Simulation summary

Experimentally, PtSn4 (Ccce) has a band gap of 0 eV (orthorhombic PtSn4 type, metallic, no gap). Calculations on orthorhombic PtSn₄ in Ccce with r2SCAN+SOC yield a theoretical E_g of 0.00 eV.
With MACE-MPA-0 (machine-learned potential), we obtain for tetragonal LaYN₂ in P4/mmm an alloy formation enthalpy from the Fm3̄m parent compounds LaN and YN of 84.90 meV atom⁻¹.
With PET-OMAD-S (machine-learned potential), we obtain for a nanosheet of AlIn₂Se₂S a ΔH_f of -0.56 eV per atom.
With PBEsol+D3(BJ), we obtain for gallium incorporated on the zinc sublattice (site 1 of 3) in monoclinic MgZnO₂ in Pm (sublattice concentration 1/6) (remark: doubtful: it includes the strain energy of another functional's geometry) a substitution energy of 0.95 eV.
Experimentally, SrZrO3 (Pnma) has a volume of 13.79 Å³/atom (diffraction). With DFT (PBEsol), we obtain for orthorhombic SrZrO₃ in Pnma an average volume per atom of 13.7 Å³ per atom.
In the lab, GeSe (Pnma) shows a smallest direct gap of 1.15 eV (single crystal, room-temperature absorption). Calculations on α-GeSe with DFT-LDA yield a theoretical minimum direct energy gap of 0.657 eV.
Calculations on tetragonal B₂AsSb in P4̄m2 with HSE06@PBE yield a theoretical E_g of 1.39 eV.
Calculations on nitrogen incorporated on the oxygen sublattice (site 2 of 6) in orthorhombic Hf₃ZrO₈ in Pmm2 (6.25% N doping) with DFT (PBEsol) (remark: doubtful) yield a largest local spin magnetic moment μ_spin of 0.492 μB.
When bulk CaO (Fm-3m) is measured, the band gap is 7.0 eV. Calculations on a (001)-oriented surface of rock salt CaO in Fm3̄m (9.7 Å thin film) with HSE06@PBE yield a theoretical E_g of 4.27 eV.
With r2SCAN meta-GGA, we obtain for orthorhombic CoNi₃Si₈ in Pmmm a density of states N(E) averaged over approximately E_F ± 0.4 eV of 0.156 states/eV per atom.
Calculations on a neutral Se vacancy (site 1 of 4) in TaMo3S4Se4 in P3m1 (36-atom cell, from the pure elements) with rev-vdW-DF2 yield a defect formation energy of 2.82 eV.
Calculations on lithium incorporated on the germanium sublattice in rhombohedral GeBi₂Se₄ in R3m (sublattice concentration 1/4) with r2SCAN+rVV10 yield a substitution energy of -1.56 eV.